DFT results

HSE06+D3(BJ) gives a 2D sheet of rhombohedral Sb₂S₂Te (space group R3m, #160) (1-layer-thick film) a calculated smallest direct gap of 1.507 eV and a hole mass (harmonic mean over directions) of 0.522 m_e. HISS+SOC predicts that the (010) orthorhombic Zn₄CdS₃Te₂ surface (space group Imm2, #44) (thickness t = 8.1 Å) has a calculated smallest direct gap of 2.117 eV. DFT-PBEsol gives the (112̄0) trigonal ScYRb₂S₄ surface (space group P3̄m1, #164) (thickness t = 9.8 Å) a calculated smallest direct gap of 1.747 eV. DFT-PBEsol predicts that the (100) tetragonal Cd₅Se₃Te₂ surface (space group I4̄m2, #119) (thickness t = 6.6 Å) has a calculated smallest direct gap of 1.260 eV. When CdSe0.6Te0.4 (hexagonal, P63mc) is measured, the band gap is 1.55 eV (film, optical absorption).